First-principles data

| compound | symmetry | case | method | remark | result | experiment |
|---|---|---|---|---|---|---|
| LaAg2Al2 | P4/nmm | (100) surface, 6.6 Å film | HSEsol | - | density of electronic states g(E) within roughly 0.2 eV on either side of the Fermi level 0.605 states/eV per atom | - |
| Sr-Ir-In compound SrIrIn$_2$ | - | (001)-oriented film, ~8 Å thick, outermost In replaced by Ga | HSE | - | theoretical bandgap energy 0.00 eV | - |
| KAgOsCl$_6$ (potassium silver osmium chloride) | P312 | Se on the Cl site (SeCl), sublattice concentration 1/18 | r²SCAN | doubtful: the cells may differ in a second way, such as a distortion that only some of them made, so their differences needn't come from the stated change | substitutional energy 1.34 eV | - |
| Bi$_3$InSe$_6$ (bismuth indium selenide) | Cmc2$_1$ | (100) face, t$_{film}$ = 11.5 Å | HSE | - | theoretical bandgap energy 2.09 eV | Bi1.5In0.5Se3 (alloy, R-3m): band gap 0.6 eV (film, optical) |
| CaCu5-type Ni$_5$La | P6/mmm | Zn on the Ni site (ZnNi) (6-fold site), 6.67% Zn-doped | GGA-PBEsol | - | unit-cell parameter a 4.946 angstrom; unit-cell edge length c 3.923 angstrom; avg. dopant–NN distance (6 neighbors) 2.454 angstrom; change in average atomic volume 1.377 % | - |
| Pt-Pd compound Pt$_3$Pd$_5$ | R$\bar{3}$m | neutral antisite Pt on the Pd sublattice (PtPd) (site 1 of 3), calculated in a cell of 32 atoms | r2SCAN+SOC | - | density of electronic states g(E) within roughly 0.4 eV on either side of the Fermi level 1.474 states/eV per atom | - |
| Cu3Au-type InPt$_3$ | - | Pb on the In site (PbIn), 12.5% Pb-doped | r²SCAN | - | density of electronic states g(E) within roughly 0.4 eV on either side of the Fermi level 0.646 states/eV per atom | - |
| ZrHf$_5$N$_4$O$_6$ | Cm | neutral Hf vacancy (VHf) (site 4 of 5), calculated in a cell of 32 atoms | AM05 | - | total magnetic moment per cell 4 μB; largest atomic spin magnetic moment 1.197 μB | - |